First-principles data

## NiPdGe (P-62m)
DFT (PBEsol) results
energy of formation: -0.37 eV/atom

## HfMoN2 (Pnnm), (100) face, 5.0 Å slab
DFT (PBEsol) results
work function: 4.18 eV

## InTe (P63/mmc)
HSE06 hybrid DFT results
theoretical band gap: 0.84 eV
lab value: InTe (P63/mmc): band gap 2.1 eV (film, 1 layer, scanning tunnelling spectroscopy)

## CoB (cobalt monoboride) (Pnma), (001) face, 5.8 Å slab
r2SCAN meta-GGA results
density of states at the Fermi level: 0.687 states/eV per atom

## KCu4S3 (P4/mmm), neutral vacancy on the Cu sublattice, vs. pure elements, 32 atoms/cell
LAK results
remark: doubtful: it includes the strain energy of another functional's geometry
defect formation energy: 0.18 eV

## Sb2Te2S, nanosheet
PET-MAD-S 1.6 (machine-learned potential) results
energy of formation: -0.13 eV/atom

## TiMo2Si6 (C222), (001) face, 19.4 Å slab
DFT (PBEsol) results
surface energy: 2.32 J/m2

## MgZn3S4 (Pmn21), (100) face, 7.7 Å slab
DFT (PBEsol) results
ionization energy: 6.21 eV

## AlB2-type hafnium diboride
PET-OMat-S (machine-learned potential) results
volume: 10.0 Å³/atom
lab value: volume 9.90 Å³/atom (diffraction)

## orthorhombic GeS (Pnma), sheet, 2 layers
PBE0@PBE results
ionization energy: 5.61 eV
lab value: GeS (orthorhombic (GeS-type, Pnma)): ionisation energy 5.7 eV (photoemission)

## Zr2N (P42/mnm), (001) face, 8.2 Å slab
PW91 results
remark: doubtful: it includes the strain energy of another functional's geometry
surface energy: 2.20 J/m2

## YInN2 (P4/mmm), (110) face, 7.2 Å slab
DFT (PBE) results
surface energy: 0.80 J/m2

## Ga3NPAs (Cm), S at the As position, dopant: S, 16.7%
DFT (PBEsol) results
lattice constant a: 12.18 Å
lattice constant b: 3.686 Å
lattice constant c: 5.142 Å
mean distance from the doped site to its 4 nearest neighbours: 2.435 Å
change in volume per atom: -0.244 %

## RuCuAl4 (I422), (100) face, 11.9 Å slab
DFT (PBEsol) results
density of states within about 0.2 eV of the Fermi level: 0.495 states/eV per atom

## Sc2GaN3 (Immm), (010) face, 8.9 Å slab
SevenNet-0+D3(BJ) (machine-learned potential) results
surface energy: 1.49 J/m2

## Co2PtCu4 (R3m), -3.6% biaxial strain in the (0001) plane
vdW-DF2 results
density of states within about 0.4 eV of the Fermi level: 0.725 states/eV per atom
spin polarisation near the Fermi level: -55.38 %
largest spin moment on one atom: 1.621 μB